Simulation summary

Calculations on Hg2SSe (space group P3m1) with PBEsol+D3(BJ) yield a volume of 27 Å³/atom.
Calculations on GeSiO4 (space group P6_3, hexagonal) (at 9 GPa) with DFT (PBE) yield a volume of 15 Å³/atom.
Experiment gives SiC (F-43m) a volume of 10.35 Å³/atom (diffraction). Calculations on 3C-silicon carbide (space group F-43m, cubic) with AM05 yield a volume of 10 Å³/atom.
With DFT (r2SCAN), we obtain for Ga4PAs2Sb (space group Cm) a volume of 24 Å³/atom.
With DFT (PBEsol), we obtain for AlInBN3 (space group Cm, monoclinic) a volume of 10 Å³/atom.
Calculations on AuPt (space group P4/mmm, tetragonal) (ε_biax = +1% in the (110) plane) with DFT (PBE) yield a volume of 17 Å³/atom.
As measured, unstrained Rh2MgO4 (Fd-3m) has a volume of 11.08 Å³/atom (diffraction). Calculations on spinel Rh2MgO4 (space group Fd-3m, cubic) (-1% [001] uniaxial strain) with DFT (PBEsol) yield a volume of 11 Å³/atom.
Calculations on anti-CdI2-type dititanium oxide (at 4 GPa) with GFN1-xTB (tight binding) yield a volume of 12 Å³/atom.
With DFT (PBE), we obtain for NbCrPbCaO6 (space group F-43m, cubic) a volume of 12 Å³/atom.
Calculations on TaAu7 (space group Im-3m) with DFT (PBE) yield a volume of 18 Å³/atom.
With DFT (PBE), we obtain for Ru2NbTi (space group Fm-3m, cubic) (at 15 GPa) a volume of 14 Å³/atom.
With Tersoff (force field), we obtain for SiGe (space group P3m1, trigonal) (ε_biax = +1% in the (10-10) plane) a volume of 22 Å³/atom.